With r2SCAN meta-GGA, we obtain for Ca2Rh3Al (No. 166) a ΔH_f of -0.7 eV/atom. Calculations on GaTi6N3 (No. 11) with r2SCAN meta-GGA yield a ρ of 5.30 g cm⁻³, a ΔE vs. competing phases of 84 meV atom⁻¹, a cohesive energy of the solid of 5.87 eV/atom and a DOS at E_F of 0.58 per eV per atom. With HSE06 hybrid DFT, we obtain for CaMgS2 (No. 166) a calculated direct band gap of 4.69 eV. Calculations on Ti2Si (No. 189) with r2SCAN meta-GGA yield a shear modulus of 89 GPa and a Young's modulus of elasticity of 222 GPa. With r2SCAN meta-GGA, we obtain for Cu2Ga2Se3S (C2) a ρ of 5.30 g cm⁻³, a ΔE vs. competing phases of 4 meV atom⁻¹ and a cohesive energy of the solid of 3.61 eV/atom. With r2SCAN meta-GGA, we obtain for LuZn3N3 (No. 194) a ρ of 8.19 g cm⁻³, a ΔE vs. competing phases of -33 meV atom⁻¹ and a cohesive energy of the solid of 3.95 eV/atom. Calculations on Nb2W3Mo2 (No. 166) with r2SCAN meta-GGA yield an elongation of the Wulff shape of 1, a Wulff shape flatness of 1, a ⟨γ⟩_Wulff of 3.22 J/m^2, a formation energy at a particle size of 5 nm of 0.316 eV/atom and a particle sphericity from the Wulff construction of 0.96. With r2SCAN meta-GGA, we obtain for the (010) surface plane of Hf15TiO32 (No. 8) a surface energy per unit area of 1.4 J/m^2. With r2SCAN meta-GGA, we obtain for Hf2NiGa3 (No. 8) a volume of 16 Å³ per atom. With DFT (PBEsol), we obtain for SmGa2 (No. 191) a volume of 21 Å³ per atom. Experimentally, it has a volume of 21.66 Å³/atom (diffraction). Calculations on HfNiGe (No. 62) with r2SCAN meta-GGA yield a bulk modulus B of 172 GPa. Calculations on the (0001) surface plane of Ba2CuZn (No. 194) with r2SCAN meta-GGA (remark: on (0001), nearest to Ba) yield a H2 dissociation barrier starting from the gas-phase molecule at the r2SCAN level of 0.091 eV and a r2SCAN TS energy for H2 dissociation relative to the gas-phase molecule and clean surface of 0.09 eV. Calculations on the (121) surface plane of MgCd4S5 (No. 82) with r2SCAN+rVV10 (remark: may be polar) yield a surface energy per unit area of 0.8 J/m^2. With the study of doping limits (r2SCAN+rVV10, against HSE06's band edges), we obtain for LaBr2F (P63/mmc) an n-type pinning energy below the CBM of -0.32 eV. With r2SCAN meta-GGA, we obtain for chalcopyrite copper aluminium disulphide (No. 122) a CB to CB+1 separation ΔE at the CBM k-point of 0.02 eV, a minimum splitting between the top two valence bands near the VBM of 0.09 eV, a hole effective mass in the lightest direction of 1.14 m_0, a maximum eigenvalue of the hole effective-mass tensor of 1.85 m_0, a splitting between the spin-up and spin-down valence band maxima of 0.00 eV and an energy separation to the next band at the valence band maximum of 0.17 eV. Experimentally, it has a hole mass of 1.1 m_e (single crystal, heavy holes, topmost valence band V1, from exciton translation mass 1.0-1.3, exciton reflectivity analysis). With r2SCAN meta-GGA, we obtain for WC-type vanadium(III) nitride a ΔH_f of -1.4 eV/atom. Experimentally, VN (Fm-3m) has a formation enthalpy of -52 kcal/mol (298 K). Calculations on Tl2CdGeTe4 (No. 121) with HSEsol yield a volume of 31 Å³ per atom. Measurements on it find a volume of 31.08 Å³/atom (175 K, diffraction). With r2SCAN+rVV10, we obtain for the (001) surface plane of scheelite-type barium molybdate(VI) (No. 88) a semilocal EA of 2.78 eV and a VBM depth below vacuum (semi-local functional) of 7.27 eV. With G0W0 with spin-orbit coupling, we obtain for HfTeO5 (No. 15) a calculated energy band gap of 4.6 eV. Calculations on the (103) surface plane of LaScPt (No. 129) with r2SCAN+rVV10 yield a surface energy per unit area of 1.3 J/m^2. Calculations on TlPaO3 (No. 221) with HSE06 hybrid DFT yield a minimum vertical separation between the two lowest conduction bands near the CBM (HSE06, up to 5 eV) of 0.31 eV. Calculations on copper vanadium selenide (No. 215) with r2SCAN meta-GGA yield a volume of 22 Å³ per atom. With r2SCAN meta-GGA, we obtain for the (100) surface plane of gamma-nickel (treated as non-magnetic) a surface energy per unit area of 2.6 J/m^2. Measurements on Ni (Fm-3m) find a mean surface energy of 1.82 J/m². With r2SCAN+rVV10, we obtain for Tl16Hg7OsTe16 (No. 1) a ΔH_f of -0.2 eV/atom. With r2SCAN meta-GGA, we obtain for the (100) surface plane of orthorhombic perovskite SrNbO3 an electron work function of 2.7 eV. With r2SCAN+rVV10, we obtain for K2Ag2SnSe4 (No. 13) a volume of 27 Å³ per atom. Experiment gives K2Ag2SnSe4 (P2/c) a volume of 27.74 Å³/atom (diffraction). Calculations on As_i in zinc-blende cadmium(II) selenide (No. 216) with the study of a defect (r2SCAN, against HSE06's band edges) yield a defect formation energy at mid-gap under the most favorable growth conditions of 2.72 eV and a ΔE_f of the interstitial (E_F at mid-gap, μ of the pure element) of 2.72 eV. With r2SCAN meta-GGA, we obtain for the (112) surface of Ba2In7Ge (P-4m2) (remark: on (112), N next to Ba and In, H to Ba and Ge) a r2SCAN E_act for NH3_ads dissociation of 1.59 eV, a NH3 dissociation barrier starting from the gas-phase molecule at the r2SCAN level of 0.88 eV and a r2SCAN TS energy for NH3 dissociation relative to the gas-phase molecule and clean surface of 0.878 eV. Calculations on La2Mg5Ag5 (Pmmm) with r2SCAN meta-GGA yield a volume of 23 Å³ per atom. With DD-RSH-CAM with spin-orbit coupling, we obtain for monoclinic indium orthoniobate a calculated energy band gap of 5.9 eV. Calculations on La3GaSe6 (No. 36) with r2SCAN meta-GGA yield a volume of 30 Å³ per atom. Calculations on Mg2ZnTe3 (No. 36) with r2SCAN+rVV10 yield a volume of 32 Å³ per atom.